Calculated properties

* Mg2Hg3Zn2Te7 [No. 160], biaxially strained by -2.25% in the (10-10) plane: HSE calculated min. direct gap 0.909 eV
* In3GaAs4 [I4/mmm], -1.6% biaxial strain in the (001) plane: GGA-PBEsol near-Fermi-level density of states (DOS, window half-width ≈ 0.2 eV) 0.540 states/eV per atom, strain energy 6.484 meV atom⁻¹, mean in-plane normal stress in the tension-positive convention -3.054 GPa
* ZnTeSe2 [No. 12]: vdW-DF3-opt2 formation energy from the elements -0.20 eV atom⁻¹
* Tl2PbMo2O8 [R-3m]: OFR2 (remark: doubtful) directionally averaged hole effective mass (harmonic mean) 1.270 m_e
* Hf2TiO5 [No. 36], at 6 GPa: HSE largest local spin magnetic moment μ_spin 1.360 μB
* Mn3Pb [No. 194], at 2 GPa: GGA-PBEsol net magnetic moment μ 1.20 μB/atom
* Hg3ZnTe4 [R3m]: HSE calculated min. direct gap 0.275 eV
* La [No. 139]: WC calculated bandgap energy 0.00 eV [observed: La (Fm-3m): band gap 0 eV (a metal, no gap)]